h-MgO (space group P63/mmc), at 8 GPa
functional: SevenNet-0 (machine-learned potential)
remark: without LO-TO splitting
highest zone-center phonon frequency: 554 cm⁻¹
experimental value: MgO (rocksalt, Fm-3m) at ambient pressure: highest zone-centre phonon = 396 cm⁻¹ (single crystal, 300 K, infrared spectroscopic ellipsometry)

Co<sub>3</sub>Cu<sub>3</sub>Sn<sub>2</sub> (space group R3m, No. 160)
functional: MACE-MPA-0 (machine-learned potential)
remark: without LO-TO splitting
highest zone-center phonon frequency: 238 cm⁻¹

Ba<sub>2</sub>CaTeO<sub>6</sub> (space group I4/m, No. 87)
functional: PBEsol
remark: without LO-TO splitting
highest zone-center phonon frequency: 731 cm⁻¹
experimental value: Ba2CaTeO6 (Fm-3m): highest zone-centre phonon = 748 cm⁻¹ (powder, Raman)

BiSbSTe<sub>2</sub> (space group R3m, No. 160)
functional: PET-MAD-S 1.6+D3(BJ) (machine-learned potential)
remark: without LO-TO splitting
highest zone-center phonon frequency: 199 cm⁻¹